First-principles data

Q: What does PBEsol+D3 give for the zinc selenide ZnSe (C222)?
A: The volume is 20.2 Å³ per atom.
Experimentally, ZnSe (F-43m) has a volume of 22.76 Å³/atom (diffraction).